Task: estimate the r2SCAN meta-GGA result for TiZr$_{16}$Pb$_{15}$O$_{48}$ (P1).
Answer: V/N 14.5 Å³/atom

Q: What does r2SCAN meta-GGA give for CuLa$_3$SiSe$_7$ (P6$_3$)?
A: The V/N is 25.7 Å³/atom.

When Cu2ZnSnS4 (I-4) is measured, the volume is 20.02 Å³/atom (293 K, diffraction).
Task: estimate the r2SCAN meta-GGA result for Cu2ZnSnS4 (I-4).
Answer: V/N 19.8 Å³/atom

Task: estimate the r2SCANh result for Cd8Ga7AlP8S8 (P1).
Answer: V/N 22.4 Å³/atom

Q: What does r2SCAN meta-GGA give for DyFe6Ge6 (No. 63)?
A: The V/N is 14.2 Å³/atom.

Task: estimate the HSE06 hybrid DFT result for Sr7CdTi12O32 (Cm).
Answer: V/N 13.1 Å³/atom

Experimentally, RhGe (Pnma) has a volume of 15.01 Å³/atom (diffraction).
Task: estimate the r2SCAN meta-GGA result for B20-type RhGe.
Answer: V/N 14.8 Å³/atom

Q: What does r2SCAN meta-GGA give for tetragonal TcCsO$_4$?
A: The V/N is 21.3 Å³/atom.

Task: estimate the r2SCAN meta-GGA result for AlNiNd (P$\bar{6}$2m).
Answer: V/N 19.3 Å³/atom

Task: estimate the r2SCAN meta-GGA result for CuGeAsS (I2$_1$2$_1$2$_1$).
Answer: V/N 20.1 Å³/atom

Q: What does r2SCAN meta-GGA give for La3Ni4P4O2 (I4/mmm)?
A: The V/N is 16.3 Å³/atom.

Task: estimate the r2SCAN meta-GGA result for LaGdAl4 (F-43m).
Answer: V/N 21.5 Å³/atom

Q: What does r2SCAN meta-GGA give for Al$_4$Ga$_3$Ni$_3$ (Im$\bar{3}$m)?
A: The V/N is 14.6 Å³/atom.

Q: What does r2SCAN meta-GGA give for BiInAu$_2$ (Pm)?
A: The V/N is 23.1 Å³/atom.

Task: estimate the r2SCAN meta-GGA result for Lu$_3$SbO$_7$ (Cmcm).
Answer: V/N 12.6 Å³/atom

Q: What does r2SCAN+rVV10 give for Ti$_2$PSe$_2$ (R$\bar{3}$m)?
A: The V/N is 19.1 Å³/atom.

Task: estimate the HSE06 hybrid DFT result for HfBa$_8$Ge$_7$O$_{24}$ (P1) (NSP calculation).
Answer: V/N 17.4 Å³/atom

Task: estimate the r2SCAN+rVV10 result for CuGa3As2Te2 (P-4m2).
Answer: V/N 24.7 Å³/atom

Task: estimate the r2SCAN meta-GGA result for In$_3$ZnTi$_4$ (P4/mmm).
Answer: V/N 18.2 Å³/atom

Measurements on NaSCN (Pnma) find a volume of 19.36 Å³/atom (diffraction).
Task: estimate the r2SCAN+rVV10 result for NaSCN (Pnma).
Answer: V/N 17.9 Å³/atom

Q: What does r2SCAN meta-GGA give for AlZr$_6$Te$_2$ (P$\bar{6}$2m)?
A: The V/N is 22.1 Å³/atom.

Task: estimate the r2SCAN meta-GGA result for Ge$_2$As$_2$Se$_5$ (P$\bar{3}$m1).
Answer: V/N 23.2 Å³/atom

Task: estimate the r2SCAN meta-GGA result for Nb$_2$OF$_8$ (P2/c).
Answer: V/N 15.9 Å³/atom

Q: What does r2SCAN+rVV10 give for wurtz-stannite MnCu$_2$SiSe$_4$?
A: The V/N is 21.4 Å³/atom.

Q: What does r2SCAN meta-GGA give for Cu$_2$Hf$_3$Ge$_3$ (Cmcm)?
A: The V/N is 16.3 Å³/atom.

Task: estimate the r2SCAN+rVV10 result for ZnIn2SnP4 (I-42m).
Answer: V/N 23.9 Å³/atom

Task: estimate the r2SCAN meta-GGA result for Cu3AsTe4 (P-43m).
Answer: V/N 26.5 Å³/atom

Measurements on CuBi2KS4 (Cmc21) find a volume of 24.71 Å³/atom (diffraction).
Q: What does r2SCAN meta-GGA give for CuBi$_2$KS$_4$ (Cmc2$_1$)?
A: The V/N is 24.9 Å³/atom.

Q: What does HSE06 hybrid DFT give for Zn3Te2Se (Cc)?
A: The V/N is 26.9 Å³/atom.

Q: What does r2SCAN+rVV10 give for Ta$_2$BaO$_6$ (P$\bar{3}$1m)?
A: The V/N is 15.4 Å³/atom.

Task: estimate the r2SCAN+rVV10 result for RbPt2Se3 (R-3m).
Answer: V/N 26.2 Å³/atom

Task: estimate the r2SCAN meta-GGA result for SnHgS$_3$ (P2$_1$/m).
Answer: V/N 24.4 Å³/atom